Computed values

| compound | space group | system | functional | remark | result | experimental value |
|---|---|---|---|---|---|---|
| TlCaTeI | R3m, #160 | two-dimensional crystal, 2-layer slab | r²SCAN+rVV10 | - | mean NN distance 3.158 Å; thickness between the outermost atoms 14.09 Å; mean interlayer distance 8.625 Å | - |
| Al$_{3}$Ni$_{2}$La | P6/mmm, #191 | La-site Y (YLa), substitution level 1/9 | r²SCAN+SOC | - | energy of substitution -0.33 eV | - |
| Sn$_{2}$NbS$_{6}$ | R$\bar{3}$, #148 | - | DFT-r2SCAN | - | calculated E$_{gap}$ 0.00 eV | - |
| HgSn$_{2}$PbTe$_{4}$ | P2/m, #10 | neutral Pb-on-Hg antisite (PbHg), 32-atom cell, chemical potentials of the pure elements | r²SCAN+SOC | doubtful: it includes the strain energy of another functional's geometry | defect formation enthalpy ΔH$_{f}$ -0.71 eV | - |
| 3R-InSe | - | Se-site Be (BeSe) (site 1 of 2), substitution level 1/14 | HSE06+D3(BJ) | doubtful | calculated largest eigenvalue gap in the neighborhood of the Fermi level 0.662 eV | undoped InSe (R3m): band gap 1.26 eV (300 K, Photoluminescence) |
| DyAgPb | P63mc | - | DFT-r2SCAN | - | ΔH$_{f}$ -0.53 eV per atom | - |
| RbH$_{2}$SeI | Pmma, #51 | I-site Cl (ClI), with 12.5% chlorine | DFT-r2SCAN | - | lattice parameter along the a axis 10.09 Å; cell parameter along the b axis 5.188 Å; atomic volume change ΔΩ/Ω$_{0}$ -1.712 % | - |
| Al$_{2}$CuIr | Cmme, #67 | neutral Cu-on-Al antisite (CuAl) (14-fold site), 32-atom simulation cell | vdW-DF2 | - | mean density of states in a window of roughly ±0.4 eV centred on E$_{F}$ 0.203 states/eV per atom | - |
| willemite-type Zn$_{2}$GeO$_{4}$ | - | Ge-site Ga (GaGe), substitution level 1/6 | OFR2 | - | calculated largest eigenvalue gap in the neighborhood of the Fermi level 1.995 eV; calculated HOMO-LUMO gap 0.000 eV | undoped Zn2GeO4 (R-3): band gap 4.68 eV |
| Y$_{5}$Ge$_{3}$ | P6$_{3}$/mcm, #193 | Ge-site Cr (CrGe), substitution level 1/12 | HSE12s | doubtful | total magnetic moment per cell 4.718 μ_B | - |
| Co$_{6}$MgP$_{4}$ | P$\bar{6}$m2, #187 | P-site C (CP) (9-fold site), substitution level 1/12 | DFT-r2SCAN | - | energy of substitution 3.06 eV | - |
| ZrSSe | Cmc21 | - | rVV10 | - | bulk modulus K 36 GPa | - |
| Bi$_{9}$La$_{2}$Ca | P4/mmm, #123 | neutral native Bi interstitial (Bi$_{\mathrm{i}}$), 24-atom cell, chemical potentials of the pure elements | PET-OMAD-S (machine-learned potential) | - | defect formation enthalpy ΔH$_{f}$ 1.72 eV | - |
| Ru$_{3}$TiP$_{2}$ | Pmc2$_{1}$, #26 | (0 1 0) surface plane, 20.4 Å thin film | DFT (LDA) | doubtful: it includes the strain energy of another functional's geometry | surface formation energy 2.72 J/m² | - |
| AlCo$_{2}$Si$_{2}$ | P$\bar{3}$m1, #164 | Si-site Ga (GaSi), substitution level 1/18 | DFT (LDA) | - | mean density of states in a window of roughly ±0.4 eV centred on E$_{F}$ 0.369 states/eV per atom | - |
| CoTi$_{4}$Zr | P4/mmm, #123 | (1 1 0) surface plane, 8.3 Å thin film | DFT-PBEsol | - | mean NN distance 2.602 Å; vertical distance between the film's topmost and bottommost nuclei 6.505 Å; shortest interatomic distance 2.396 Å | - |